Calculated properties

compound & space group & case & method & remark & result & experimental value \\
\hline
NaAg$_2$ScCl$_6$ & R3, #146 & - & PET-OMat-S (machine-learned potential) & - & bulk modulus B$_0$ 27 GPa & - \\
In$_3$GaSe$_2$S$_2$ & R3m, #160 & +3% uniaxial strain along [11-20], other dimensions held & rVV10 & without LO-TO splitting & top zone-centre optical mode 260 cm⁻¹ & - \\
Cu$_2$NiPbO$_4$ & P2/m, #10 & on the lattice of Cu2NiSnO4 & PBEsol+DMFT & - & maximum long-time d-shell magnetic moment in the paramagnetic phase 1.853 Bohr magnetons; highest instantaneous on-site magnetic moment of the d electrons 1.899 Bohr magnetons & - \\
Pd$_2$NiSn & P4/mmm, #123 & - & HSE12s & - & computed E$_{gap}$ 0.0 eV & - \\
TiAuGa & F$\bar{4}$3m, #216 & - & MS2 & - & computed E$_{gap}$ 0.6 eV & - \\
TiTaAl$_6$ & C2/m, #12 & - & GGA-PBEsol & without LO-TO splitting & top zone-centre optical mode 355 cm⁻¹ & - \\
RbAuS$_2$ & P4/mbm, #127 & - & GGA-PBEsol & - & elastic tensor component C$_{44}$ 10.01 GPa; ν$_{VRH}$ 0.285; longitudinal sound speed in the polycrystalline material 2.818 km s⁻¹; polycrystalline transverse sound velocity 1.544 km s⁻¹; elastic-constant Debye temperature T$_D$ 173.0 K & - \\
Ba2Sr2InGa3Al4 & I4mm & - & r²SCAN & without LO-TO splitting & top zone-centre optical mode 266 cm⁻¹ & - \\
CsGdS2 & P63/mmc & - & r²SCAN & - & max. atomic spin moment m$_s$ 6.973 Bohr magnetons & - \\
RhGa & Pm$\bar{3}$m, #221 & on the lattice of CoGa & HSE & without LO-TO splitting & top zone-centre optical mode 282 cm⁻¹ & - \\
anti-Ruddlesden–Popper Ca$_4$Bi$_2$O & - & - & r2SCAN0 & - & computed smallest valence-to-conduction band gap at the same k-point 2.786 eV & - \\
R-Nb$_2$O$_5$ & - & -2% uniaxial strain along [001] & HSE & - & cell volume per atom 14 A^3/atom & unstrained Nb2O5 (C2/m): volume = 14.64 Å³/atom (diffraction) \\
CdCuSi & F$\bar{4}$3m, #216 & - & r2SCAN+D3(BJ) & - & enthalpy of formation 0.3 eV/atom & - \\
Ga$_3$InAs$_2$Sb$_2$ & Pmm2, #25 & - & LDA+SOC & - & isotropic shear modulus μ (Hill approximation) 30.90 GPa; Young's modulus (Voigt–Reuss–Hill average) 79.00 GPa; ν$_{VRH}$ 0.278; theoretical Vickers hardness (H$_v$, empirical model) 4.666 GPa; longitudinal sound speed in the polycrystalline material 4.203 km s⁻¹; polycrystalline transverse sound velocity 2.329 km s⁻¹ & - \\
VMoN$_2$ & Pnnm, #58 & - & GGA-PBEsol & - & electrical resistivity at 300 K 23 uOhm cm & - \\
RbAuSe$_2$O$_8$ & P$\bar{1}$, #2 & - & GGA-PBEsol & - & min. optical phonon freq. at Γ (imag. as negative) 34.55 cm⁻¹; one-third of the trace of the high-frequency dielectric tensor 3.324; isotropically averaged refractive index n(λ → ∞) 1.823 & - \\
CsLiHfF$_6$ & P312, #149 & - & WC & - & computed E$_{gap}$ 7.3 eV & - \\
B19 TiAu martensite & - & +1% biaxial strain in the (001) plane & PBEsol+DMFT & - & computed E$_{gap}$ 0.0 eV & - \\
SnSi2Ge3 & Cm & -2% biaxial strain in the (001) plane & GFN1-xTB (tight binding) & - & cell volume per atom 24 A^3/atom & - \\
Zr$_3$S$_4$Te$_2$ & P$\bar{3}$m1, #164 & at 6 GPa & rVV10 & - & min. optical phonon freq. at Γ (imag. as negative) 32.71 cm⁻¹ & - \\
Rb$_2$KTlCl$_4$ & P2/m, #10 & - & revTPSS & - & electron band mass 0.67 m0 & - \\
Sr$_3$ZnO & Pm$\bar{3}$m, #221 & - & r2SCAN-L & - & cell volume per atom 27 A^3/atom & - \\
WRu2VC4 & Pmm2 & - & LAK & doubtful: it includes the strain energy of another functional's geometry & enthalpy of formation 0.1 eV/atom & - \\
TiSnPtS$_6$ & R3, #146 & -2.4% biaxial strain in the (0001) plane & SevenNet-0+D3(BJ) (machine-learned potential) & doubtful: it relaxed to a cell whose proportions differ from the given one's by over 8% & min. optical phonon freq. at Γ (imag. as negative) 55.71 cm⁻¹ & - \\